trigonal AlHfN3Ti3 (P-3m1), uniaxially strained by -1% along [0001] | DFT (LDA) | ΔE vs. the undeformed cell: 1.366 meV atom⁻¹ | σ (uniaxial, tension positive): -3.418 GPa
orthorhombic Sb4Se3Te3 (Pmn2_1) | PBE+D3(BJ) | d_max from Sb to its first coordination shell: 3.537 Å
trigonal CdMgSSe (P3m1) | PET-OMAD-S (machine-learned potential) | E_f: -1.0 eV atom⁻¹
cubic F3MnTl (Pm-3m) | DFT-PBE (remark: not the ground state) | D_calc: 6.602 g/cm³ | mean distance to the closest neighbouring atom: 2.329 Å | length of lattice vector a: 4.301 Å | mean distance d_avg of the 12 nearest atoms from the Tl site: 3.041 Å; vs measured: density = 6.79 g/cm³ (cubic perovskite), a = 4.25 Å (perovskite)
face-centered cubic Co | DFT-PBE | elastic stiffness c12: 171.2 GPa | elastic stiffness c44: 143.3 GPa | max. atomic spin moment ms: 1.626 μB | ν_VRH: 0.295 | isotropic aggregate VP: 6.166 km/s | polycrystalline shear wave velocity: 3.325 km/s; vs measured: C12 = 160 GPa (298 K), C44 = 92 GPa (298 K), Poisson's ratio = 0.337 (β (fcc), 298 K); Co (P63/mmc): longitudinal speed of sound = 5.73 km/s (298 K), transverse speed of sound = 3.04 km/s (polycrystal); Co (cubic close-packed (fcc), nanocrystalline, Fm-3m): ordered moment = 1.8 μB (film, 21.6 nm, for Co, 300 K, SQUID magnetometry)
tetragonal BiInN4Sc2 (P4/mmm), (001)-plane biaxial strain: -2% | DFT-PBEsol | calculated bandgap: 0.0 eV
tetragonal AgCd2Sr (P4/mmm) | PET-OMat-S (machine-learned potential) | bulk elastic modulus: 30 GPa
tetragonal LaLiO7V2 (I-4m2), uniaxially strained by +1% along [110] | DFT-PBEsol (remark: doubtful: the gap is so narrow that the bands may be inverted) | hole effective mass mh* harmonically averaged over directions: 1.377 m_e
IrMoO5 (Amm2), +3.6% biaxial strain in the (001) plane | DFT (r2SCAN) | length of lattice vector a: 3.897 Å | b-axis lattice constant: 4.066 Å | unit-cell parameter c: 12.21 Å | D_calc: 6.318 g/cm³ | mean distance to the closest neighbouring atom: 1.919 Å | minimum first-shell coordination distance d_min of O: 1.767 Å
cubic C4Si3Sn (P-43m), uniaxially strained by -0.8% along [111] | MACE-MPA-0 (machine-learned potential) | volume per atom: 12 Å³ per atom
rhombohedral AgCl12LiSb2 (R-3m), under 5 GPa | DFT-PBEsol | length of lattice vector a: 6.699 Å | unit-cell parameter c: 33.27 Å | D_calc: 3.019 g/cm³ | mean distance to the closest neighbouring atom: 2.362 Å | mean first-shell distance at the Cl site: 2.355 Å
Zr2TiSiO8 (Cmmm) | hybrid DFT (HSE06) | calculated direct gap Eg,dir: 3.250 eV